Simulation summary

Q: What does DFT (r2SCAN) give for body-centered cubic Mo?
A: The bulk elastic modulus is 273 GPa.
In the lab, Mo (Im-3m) shows a bulk modulus of 261 GPa (bcc).

Task: estimate the DFT-PBEsol result for CsCl-type LaTe.
Answer: bulk elastic modulus 66 GPa
As measured, LaTe (Fm-3m) has a bulk modulus of 60.6 GPa.

Q: What does PET-MAD-S 1.6 (machine-learned potential) give for hexagonal SrTiZn6Ge3 (P-6, No. 174)?
A: The formation energy from the elements is -0.22 eV per atom.

Task: estimate the PBE+U result for cubic Sr2GdSbO6 (Fm-3m, No. 225).
Answer: formation energy from the elements -3.00 eV per atom

Task: estimate the DFT-PBEsol result for monoclinic Si2GeO6 (C2, No. 5) (+1.2% biaxial strain in the (001) plane) (remark: doubtful).
Answer: reciprocal of the direction-averaged inverse hole effective mass 3.225 m_e

Task: estimate the DFT-PBEsol result for orthorhombic SnWO5 (Pmc21, No. 26).
Answer: reciprocal of the direction-averaged inverse hole effective mass 4.464 m_e

Q: What does PBE+D3(BJ) give for hexagonal PtSTe (P-6m2, No. 187)?
A: The density ρ is 9.541 g/cc, the mean nearest-neighbour (NN) spacing is 2.593 Å, the a-axis length is 3.592 Å, the lattice parameter c is 11.05 Å and the Pt-site bond length averaged over the 6 nearest neighbours is 2.593 Å.

Task: estimate the MACE-MPA-0+D3(BJ) (machine-learned potential) result for tetragonal Ba2YNbO6 (P4/mmm, No. 123) (remark: without LO-TO splitting).
Answer: ω_max(Γ) 766 1/cm
Measurements on Ba2YNbO6 (Fm-3m) find a highest zone-centre phonon of 806 cm⁻¹ (powder, Raman).

Q: What does PBE0@PBE give for tetragonal CaPbHf2O6 (P4mm, No. 99)?
A: The calculated band gap is 5.00 eV.

Q: What does DFT (LDA) give for tetragonal Mg2Co3Ni3C2 (P-4m2, No. 115)?
A: The a-axis length is 3.709 Å, the lattice parameter c is 7.449 Å, the density ρ is 6.895 g/cc and the mean nearest-neighbour (NN) spacing is 2.007 Å.

Task: estimate the r2SCAN+D3(BJ) result for triclinic Te5Se7 (P1, No. 1) (remark: doubtful: it relaxed to a cell whose proportions differ from the given one's by over 8%).
Answer: calculated Eg^dir 0.569 eV

Task: estimate the non-SCC DFTB (tight binding) result for orthorhombic tridymite (SiO2) (C2221, No. 20).
Answer: average volume per atom 13.9 Å3/atom
As measured, SiO2 (C2221) has a volume of 15.08 Å³/atom (diffraction).

Task: estimate the DFT-PBE result for rhombohedral Zr3Si3N8 (R3, No. 146) (-1.5% biaxial strain in the (0001) plane).
Answer: average electron effective mass 1.17 m_e

Q: What does PET-OMat-S (machine-learned potential) give for orthorhombic PbCo2CO (Fmmm, No. 69) (remark: doubtful: it relaxed to a cell whose proportions differ from the given one's by over 8%)?
A: The average volume per atom is 15.7 Å3/atom.

Q: What does DFT-PBE give for orthorhombic ZrNbTi2O8 (C222, No. 21) (+0.8% biaxial strain in the (010) plane)?
A: The total magnetic moment per atom is 0.04 μ_B/atom.

Q: What does DFT (LDA) give for rhombohedral Sc2LuAlO6 (R3, No. 146)?
A: The formation energy from the elements is -3.79 eV per atom.